Calculated properties

RaMg2TeS2 (Immm), same cell size and shape as RaMg2SeS2 | PBEsol (remark: without LO-TO splitting) | highest zone-center phonon 343 cm-1
InS (R-3m) | r2SCAN+D3(BJ) (remark: without LO-TO splitting) | highest zone-center phonon 298 cm-1 [lab value: InS (Pnnm): highest zone-centre phonon = 317.6 cm⁻¹ (single crystal, 300 K, Raman scattering)]
BaVN2 (P4/nmm) | SevenNet-0 (machine-learned potential) (remark: without LO-TO splitting) | highest zone-center phonon 700 cm-1
BaMgIn3 (I-4m2), -1% biaxial strain parallel to (001) | r2SCAN (remark: without LO-TO splitting) | highest zone-center phonon 197 cm-1
ZrSnS2Te2 (P3m1), uniaxial strain ∥ [11-20]: -0.75% | r2SCAN+D3(BJ) (remark: without LO-TO splitting) | highest zone-center phonon 304 cm-1
ZrTaC (R3m), same cell size and shape as TiTaC | PBEsol (remark: without LO-TO splitting) | highest zone-center phonon 726 cm-1
Ti2VSi2Ge (Cmmm) | MACE-MPA-0 (machine-learned potential) (remark: without LO-TO splitting) | highest zone-center phonon 357 cm-1
LaScCu2O2Te2 (P4mm) | SevenNet-l3i5 (machine-learned potential) (remark: without LO-TO splitting) | highest zone-center phonon 405 cm-1